DFT results

When zincblende ZnS in F-43m, no. 216 is calculated with DFT-PBEsol, the atomic volume is 19.2 Å³ per atom. Experimentally, ZnS (F-43m) has a volume of 19.78 Å³/atom (diffraction).